First-principles data

With OFR2, we obtain for B1 Ba1 O3 (space group P1) (1.5 GPa) a V/N of 14 Å³ per atom.
With vdW-DF3-opt1, we obtain for Ag1 I6 K2 La1 (space group P-3m1) a harmonic mean of the directional hole effective masses of 0.946 m_e.
As measured, unstrained TiPt3 (L1_2, Pm-3m) has a = 3.898 Å (298 K). With DFT-r2SCAN, we obtain for Cu3Au-type TiPt3 (uniaxial strain ε = +2% along [111]) a unit cell dimension a of 3.935 Å, a mass density of 17.27 g/cc, an average distance from each atom to its closest neighbor of 2.759 Å, a minimum first-shell coordination distance d_min of Ti of 2.759 Å, a longest center-to-vertex distance in the Ti coordination polyhedron of 2.805 Å and an average lateral strain of -0.484 %.
Calculations on B2 Ga1 In1 N4 (space group Amm2) with DD-RSH-CAM yield a theoretical bandgap of 3.5 eV.
With rVV10, we obtain for PbSnO3 (space group C2/m) (remark: without LO-TO splitting) a highest-frequency Γ mode without LO–TO splitting of 591 cm-1.
In experiments on unstrained SiO2 (P42/mnm), the optical gap is 8.75 eV (single crystal, 290 K, optical absorption threshold). With TPSSh, we obtain for silica (SiO2) (space group P6322) (sheared by +2.25% between the [11-20] and [1-100] axes) a theoretical minimum direct energy gap of 6.865 eV, an E_strained − E_unstrained of 1.304 meV per atom and a σ_shear of 1.135 GPa.
Calculations on Pb3CdS4 (space group C2/m) with DD-RSH-CAM yield a theoretical minimum direct energy gap of 1.637 eV.
Experimentally, GeS2 (amorphous) has an optical gap of 3.15 eV. Calculations on germanium disulfide (GeS2) (space group Pnnm) with r2SCAN50 yield a theoretical bandgap of 2.5 eV.
In the lab, Fe3Si (Fm-3m) shows an ordered moment of 2.3 μB (D03, for Fe, B site, approximate, neutron diffraction). With MVS, we obtain for triiron silicide (Fe3Si) (space group Fm-3m) a density of states within about 0.2 eV of the Fermi energy of 0.749 states/eV per atom, a ⟨vF⟩ of 3.979 10⁵ m/s, a spin polarization near EF of -53.49 % and a largest on-site spin moment of 2.718 μ_B.
With DFT-r2SCAN, we obtain for Eu2 O2 Se1 (space group P-3m1) (uniaxial strain ε = -3% along [11-20]) a frequency of the lowest Γ-point optical mode (negative values denote imaginary frequencies) of 97.88 cm-1.
Calculations on Be1 Cu2 S4 Si1 (space group I-42m) with DD-r2SCANH yield a theoretical bandgap of 2.9 eV.
With PBEsol+SOC, we obtain for Co1 Ir5 (space group P4/mmm) a density of states within about 0.4 eV of the Fermi energy of 1.092 states/eV per atom, a largest on-site spin moment of 1.277 μ_B and a maximum absolute site-resolved orbital moment m_orb of 0.071 μ_B.